Task: estimate the hybrid DFT (HSE06) result for MgTi3N (space group Pm-3m).
Answer: density of electronic states g(E) within roughly 0.2 eV on either side of the Fermi level 0.464 states/eV per atom

Task: estimate the AM05 result for Fr2Ga2P2O (space group C2/m) (on the lattice of Fr2Ga2As2O).
Answer: theoretical lowest direct bandgap 0.834 eV

Task: estimate the DFT (r2SCAN) result for InB₃N₄ (space group P-43m) (at a pressure of 6 GPa).
Answer: softest optical mode frequency at q = 0 (negative if unstable) 279.1 cm-1, isotropic average of the lattice thermal conductivity tensor at 300 K 14.58 W/m-K and average lattice thermal conductivity of the isotopically pure crystal at 300 K 14.70 W/m-K

Task: estimate the MACE-MPA-0 (machine-learned potential) result for SnAu₂Sb (space group R3m).
Answer: softest optical mode frequency at q = 0 (negative if unstable) 50.86 cm-1

Q: What does PET-MAD-S 1.6 (machine-learned potential) give for FrIBrCl (space group R3m)?
A: The V/N is 37.7 Å^3/atom.

Task: estimate the DD-r²SCANH result for yttrium tantalate (YTaO₄) (space group I4₁/amd) (lattice parameters set to YVO₄ values).
Answer: theoretical lowest direct bandgap 7.490 eV
In the lab, unstrained YTaO4 (C2/c) shows an optical gap of 5.0 eV (single crystal, absorption edge from Tauc plots of polarized transmittance).

Task: estimate the DFT (PBEsol) result for RbBrF (space group I4/mmm).
Answer: direction-averaged optical dielectric constant 2.864, mean long-wavelength refractive index 1.692 and birefringence (n_e − n_o) 0.436

Task: estimate the SOGGA result for AgCd₃ (space group Cmmm) (remark: without LO-TO splitting).
Answer: maximum zone-center phonon frequency (no LO-TO splitting) 165 cm-1